formula; symmetry; system; theory; remark; calculated smallest direct gap [eV]; measured
ZnGeN2; Pna21; on the lattice of ZnSiN2; rev-vdW-DF2; -; 2.343; unstrained ZnGeN2 (orthorhombic, Pna21): band gap = 3.3 eV
wurtzite boron monophosphide; P63mc; -; HSE06@PBE; -; 3.601; BP (F-43m): smallest direct gap = 4.25 eV (film, photo- and electroreflectance)
ordered Ge0.5Si0.5N; P3m1; -; HSE06 hybrid DFT; -; 2.128; -
MgCdZn2O4; Amm2; +1.2% biaxial strain in the (001) plane; MS2; -; 0.770; -
KSbHf2O6; I-42m; -; DFT (PBE); -; 1.925; -
Li2AgCl3; Immm; +2.4% biaxial strain in the (100) plane, other dimensions held; HSE06 hybrid DFT; -; 5.083; -
ordered Sn0.25Si0.75O2; C2; -; LDA+U; -; 3.129; -
ordered Ge0.625Si0.375; P3m1; -2.4% uniaxial strain along [11-20]; PBEsol0; -; 1.555; -
AgBeN; P21/c; -; HSEsol; -; 2.232; -
InAlO3; Cc; -1.5% uniaxial strain along [010]; DFT (PBE); -; 2.283; -
BaF2; Fm-3m; on the lattice of SrF2; DFT (PBE); -; 7.680; unstrained BaF2 (fluorite, Fm-3m): smallest direct gap = 11.0 eV (single crystal, Γ15-Γ1 interband transition, above exciton peak, reflection spectra)
copper monobromide; -; 2D slab, on the lattice of CuI; DFT (PBEsol); -; 1.534; -
Hf6S10TeSe; -; 2D slab, +3% biaxial strain in its plane; PW91; -; 1.127; -
calcium metavanadate; C2/m; -0.5% uniaxial strain along [001]; DFT (PBEsol); -; 2.810; -
WMoS2Se2; P-6m2; -4.5% biaxial strain in the (0001) plane; r2SCAN meta-GGA; -; 1.450; WMoS2Se2 (alloy, P63/mmc): optical gap = 1.74 eV (nanostructure, UV-Vis absorbance)
gallium(III) phosphate; I-4; -; GW (G0W0@LDA); -; 8.227; GaPO4 (P3121): band gap = 7.1 eV
Pt2TlS3; P-3m1; +1.5% biaxial strain in the (0001) plane, other dimensions held; DFT (PBE); -; 0.991; -
TiSeTe; -; sheet; HSE06 hybrid DFT; -; 1.439; -
CaNa2ZrS4; Pc; -; HSE06 hybrid DFT; -; 2.750; -
Li2TaNbO6; C2; -2% uniaxial strain along [010]; PBE0@PBE; -; 6.491; -
ZrTi3O8; Cmmm; -; GFN1-xTB (tight binding); -; 1.616; -
ordered SnS0.875Se0.125; Fmm2; on the lattice of Pb8S7Se; HSE06 hybrid DFT; doubtful; 1.423; -
CuGaW2O8; P2; -2% uniaxial strain along [100]; AM05; -; 0.564; -
Bi2ScIn3N6; C2; on the lattice of Y2ScIn3N6; DFT (PBEsol); -; 0.475; -